First-principles data

Within r2SCAN+rVV10, the hexagonal Nb<sub>3</sub>Te<sub>4</sub>(12-30) surface (P6<sub>3</sub>/m) is found to have a surface energy per unit area of 0.78 J/m2.
tetragonal SnV<sub>2</sub>O<sub>6</sub> (P4<sub>2</sub>/mnm) was studied in HSE, where its computed E<sub>g</sub>^dir equals 2.63 eV.
lanarkite-type Pb<sub>2</sub>MoO<sub>5</sub> was studied in r2SCAN+rVV10, where its average volume per atom equals 16.9 Å³ per atom. Measurements on it find a volume of 16.98 Å³/atom (diffraction).
Within G₀W₀@r2SCAN, γ-MgAgSb is found to have a G0W0 electron lifetime at 2 eV of 11.0 fs, an electron inelastic mean free path λ at 2 eV in the G0W0 approximation of 9.2 nm, an electron inelastic mean free path λ at 5 eV in the G0W0 approximation of 3.0 nm, a G0W0 hole lifetime at 2 eV of 9.7 fs and an inelastic mean free path (IMFP) of 2 eV holes from G₀W₀ of 8.3 nm.
Within r²SCAN, Ni8AlSi2 (R-3c) is found to have an energy width of the hyperbolic regime of 0.00 eV, a chroma in the L*a*b* color space of 9, a lightness in CIE L*a*b* colour space of 79.8, a CIELAB red–green component of 0.00, a color coordinate b* of 9 and a lowest of the three principal plasma energies of 2.24 eV.
orthorhombic Sr<sub>3</sub>Pd<sub>3</sub>Sn (Cmcm) was studied in r2SCAN+rVV10, where its total magnetic moment per atom equals 0.00 μ_B/atom.
Within the Boltzmann equation for a metal (r2SCAN, scaled by Ziman's formula, with PBEsol's spin-orbit correction), SrAu3Ga4 (P4/mmm) is found to have a phonon-limited resistivity at 77 K from the Ziman formula (r2SCAN, including any spin-orbit correction) of 4.47 μΩ-cm.
orthorhombic SrNiSn<sub>2</sub> (Cmcm) was studied in r2SCAN+rVV10, where its shear modulus μ equals 34 GPa and its Young's modulus of elasticity equals 87 GPa.
orthorhombic TiNiSi (Pnma) was studied in r2SCAN, with independent particles, where its extinction coefficient κ of the film at a wavelength of 248 nm equals 2.20 and its 248 nm refractive index (RI) of the film equals 2.39.
Within r²SCAN, monoclinic SrAlRuO<sub>5</sub> (C2/c) is found to have an average volume per atom of 12.6 Å³ per atom.
tetragonal Ni<sub>5</sub>SiB (P4/mmm) was studied in r²SCAN, where its computed energy band gap equals 0.00 eV.
tetragonal Li<sub>3</sub>AuTl<sub>2</sub> (P4/mmm) was studied in r²SCAN, where its transport spin polarisation P<sub>t</sub> (negative for minority spin) equals 0.00 %, its smallest principal plasma frequency equals 6.84 eV, its largest principal plasma frequency equals 7.67 eV, its product of bulk resistivity and electron mean free path equals 11.0 10⁻¹⁶ Ω m², its best-axis resistivity scaling figure of merit ρ<sub>0</sub> × λ equals 10.5 10⁻¹⁶ Ω m² and its resistivity times electron mean free path along the axis where the product is largest equals 12.4 10⁻¹⁶ Ω m².